Calculated properties

CoAl₂ (space group I4/mmm), on the lattice of RuAl2
functional: HSE06
density of states N(E) averaged over approximately E_F ± 0.2 eV: 0.081 states/eV per atom
spin polarisation of the electronic states near the Fermi level: 100 %
highest spin magnetic moment among all atomic sites: 1.355 Bohr magnetons

Mn₃NP (space group Cmcm), no spin
functional: LDA
remark: doubtful: it includes the strain energy of another functional's geometry
energy relative to the FM-initialized state: -220.0 meV per Mn atom

NaSbO3 (space group Cmcm), -2% uniaxial strain along [010]
functional: r2SCAN
a-axis lattice constant: 7.643 Å
b-axis length: 7.563 Å
unit-cell edge length c: 7.794 Å
mass density: 5.683 g/cm³
average nearest-neighbor distance: 2.042 Å
d_min(Sb–first shell): 1.949 Å
measured: unstrained NaSbO3 (brizziite, R-3): density 4.95 g/cm³ (calculated from X-ray cell)

Ca₂GeSe₄ (space group Cmmm)
functional: r2SCAN
average volume per atom: 27.9 Å³/atom

CuGeSiP₃ (space group Cm), -2.25% biaxial strain in the (100) plane
functional: r2SCAN
maximum distance from Ge to its first-shell neighbors: 2.405 Å
strain perpendicular to the (100) plane: 1.405 %

C₁₀H₁₄N₄NiO₁₀ (space group P1̄), at 2 GPa
functional: vdW-DF-cx
net spin moment: 0.05 μ_B/atom

AgHF₂ (space group P6₃/mmc), +0.8% biaxial strain in the (0001) plane
functional: WC
electron effective mass m*: 0.58 mₑ

KLiSn₄Cl₁₀ (space group I422)
functional: SevenNet-l3i5 (machine-learned potential)
average volume per atom: 28.2 Å³/atom

ScPd (space group Cmmm)
functional: r2SCAN
density of states N(E) averaged over approximately E_F ± 0.4 eV: 0.639 states/eV per atom

RuInF₆ (space group R3̄m)
functional: r2SCAN
remark: not the ground state
formation enthalpy: -2.01 eV atom⁻¹

MgAlInSnO6 (space group R3)
functional: HSE06
formation enthalpy: -2.27 eV atom⁻¹

ZrTaSnTe₆ (space group Cm)
functional: optB88-vdW
formation enthalpy: -0.45 eV atom⁻¹

MgPb₂SnTe₃S (space group Pm)
functional: LDA
remark: doubtful
electron effective mass m*: 0.24 mₑ

CoNi₈CuSn₂ (space group P3m1)
functional: PBEsol
average volume per atom: 12.0 Å³/atom

Fe₄Co₄N (space group I4/mmm), +1.2% shear strain between [110] and [001]
functional: r2SCAN
net spin moment: 1.98 μ_B/atom

NbNi₃ (space group Pmmn), -3% uniaxial strain along [100]
functional: r2SCAN
average volume per atom: 11.9 Å³/atom
measured: unstrained NbNi3 (Pmmn): volume 12.44 Å³/atom (diffraction)

pyrite-type GeN₂ (space group Pa3̄), -3% uniaxial strain along [111]
functional: mBJ
harmonic average of the effective mass of holes over crystal directions: 0.563 mₑ
median energy of optical excitations: 10.10 eV

Hf₃ZrRu₄ (space group Fmmm)
functional: PET-OMAD-S (machine-learned potential)
formation enthalpy: -0.74 eV atom⁻¹

SnGe (space group F-43m)
functional: r2SCAN
density of states N(E) averaged over approximately E_F ± 0.2 eV: 0.014 states/eV per atom
Voigt–Reuss–Hill shear modulus: 36.18 GPa
Hill Young's modulus E_H: 88.90 GPa
ΔE relative to P21: -125.9 meV per atom
ν_H: 0.229
Vickers hardness predicted by an empirical model: 5.463 GPa

Ni4Pt4Cu (space group I4/mmm), +3% biaxial strain in the (110) plane
functional: MACE-MPA-0 (machine-learned potential)
average volume per atom: 13.6 Å³/atom

MnZnB (space group Cmmm)
functional: PBEsol
density of states N(E) averaged over approximately E_F ± 0.2 eV: 0.639 states/eV per atom
spin polarisation of the electronic states near the Fermi level: -8.41 %
highest spin magnetic moment among all atomic sites: 0.258 Bohr magnetons

K₂Na₂CuPdS₄ (space group Cm)
functional: PBEsol
formation enthalpy: -0.81 eV atom⁻¹

Pb₃O₄ (space group Pbam), -1% biaxial strain in the (001) plane
functional: HSE06
computed minimum direct band gap: 2.660 eV
harmonic average of the effective mass of holes over crystal directions: 0.608 mₑ
strain energy: 0.798 meV per atom
⟨σ_∥⟩ (tension positive): -0.749 GPa

ScPtCuAl (space group F4̄3m)
functional: HSE06
remark: doubtful: it includes the strain energy of another functional's geometry
formation enthalpy: -0.92 eV atom⁻¹